{"compound": "trigonal Li₂ZrF₆", "experiment": "volume = 11.09 Å³/atom (diffraction)", "method": "HSE", "mean atomic volume [Å3/atom]": 11.2}
{"compound": "cubic Pt₃In₇", "space_group": "Im3̄m", "method": "GGA-PBE", "ΔE_f [eV per atom]": -0.42}